Simulation summary

Ni3 Sn4 (space group C2/m), (001) slab, 10.0 Å film / SevenNet-0 (machine-learned potential) / surface energy: 0.6 J/m²
Au3 Cd2 (space group C2/m), (001) slab, 4.7 Å film / PET-OMat-S (machine-learned potential) / surface energy: 0.6 J/m²
MgS, (001) film, about 10 Å thick, with Cd for the outermost Mg / GGA-PBE / electron affinity: 4.4 eV
Mo1 Na2 O6 Zr1 (space group R3) / MACE-MPA-0 (machine-learned potential) / bulk modulus: 100 GPa
PtS2 (space group P-3m1), sheet, 3 layers / LDA / electron affinity: 5.1 eV
Cr1 Si1 Te3 (space group R-3), neutral C interstitial defect, 30-atom cell / r²SCAN / net spin moment of the cell: 16 μB / largest spin moment on one atom: 3.025 μB
Sn2 W1 (space group P6_222) / PBEsol+SOC (remark: doubtful: it includes the strain energy of another functional's geometry) / energy of formation: 0.5 eV per atom
MgZnO2 (space group R-3m), neutral Zn vacancy, under -1.6% of biaxial strain in the (0001) plane ({111} on the underlying cubic axes), 28-atom cell / HSE / calculated widest gap near the Fermi level: 4.146 eV / calculated gap between filled and empty levels: 0.000 eV / largest spin moment on one atom: 0.192 μB [measured: MgZnO2 (alloy, P63mc): band gap = 4.5 eV (film)]
CaGa (space group Cmcm), (100) surface, 7.9 Å film / GGA-PBEsol / mean distance to the nearest neighbour: 2.841 Å / distance between the film's outermost nuclei: 6.054 Å / shortest distance between two atoms: 2.585 Å
C1 Cl1 Ga1 (space group P-3m1), neutral H interstitial defect, 24-atom cell / rev-vdW-DF2 / density of states within about 0.4 eV of the Fermi level: 0.127 states/eV per atom
Al2 La1 O6 Y1 (space group R32) / GGA-PBEsol (remark: doubtful) / hole mass (harmonic mean over directions): 0.993 m_e
SrLi4CTe (space group R3m), (11-20) surface, 4.3 Å film / GGA-PBEsol (remark: doubtful: the cells may differ in a second way, such as a distortion that only some of them made, so their differences needn't come from the stated change) / electron affinity: 2.6 eV
rock-salt BaSe (space group Fm-3m), (110) surface, 4.7 Å film / HSE06@PBE / electron affinity: 1.6 eV [measured: BaSe (cubic, Fm-3m): electron affinity = 0.95 eV (298 K)]
Hf1 Se2 Te2 Ti1 (space group Pm) / rev-vdW-DF2 / density of states within about 0.4 eV of the Fermi level: 0.410 states/eV per atom
cuprite (Cu2O), (111) slab, 9.8 Å film / GGA-PBE / ionization potential: 4.9 eV [measured: ionisation energy = 5.78 eV ((111) face, 90 K, 6 eV laser photoemission)]
Cd2Zn3S4Se (space group Cm), As substituting for S (site 4 of 4), 1 in 12 / PET-OMat-S+D3(BJ) (machine-learned potential) / substitution energy: 2.3 eV
Cr3Si (space group Pm-3n), neutral Si-on-Cr antisite, 32-atom cell, Si-rich / MACE-MPA-0 (machine-learned potential) / defect formation energy: 0.2 eV
rutile WO2, (100) slab, 7.5 Å film / GGA-PBEsol / surface energy: 2.0 J/m²
B1 O3 P1 Sr3 (space group P6_3/mmc) / GGA-PBEsol / calculated widest gap near the Fermi level: 2.030 eV / calculated gap between filled and empty levels: 2.030 eV
ScV4N5 (space group P4/mmm), neutral N vacancy (4-fold site), 30-atom cell / r²SCAN / density of states within about 0.4 eV of the Fermi level: 0.379 states/eV per atom / spin polarisation near the Fermi level: -14.64 % / net spin moment of the cell: 1.161 μB / largest spin moment on one atom: 0.341 μB
Ge1 Ir2 Ni1 Pd1 Si3 (space group Pm) / GGA-PBEsol / density of states within about 0.4 eV of the Fermi level: 0.268 states/eV per atom / energy of mixing from Ir2PdNiSi4 and Ir2PdNiGe4 in the Pm structure: 16.05 meV/atom
orthorhombic Ag3Sn / GGA-PBE / volume: 19 Å³ per atom [measured: volume = 18.49 Å³/atom (diffraction)]
Ge1 O4 Sn1 (space group Cmmm), (100) slab, 6.5 Å film / WC / ionization potential: 8.0 eV
KYS2 (space group R-3m) / HSE06@PBE / calculated band gap: 3.3 eV [measured: KYS2 (R-3m): optical gap = 4.01 eV (at room temperature, from photoluminescence excitation spectra, on an Eu-doped single crystal)]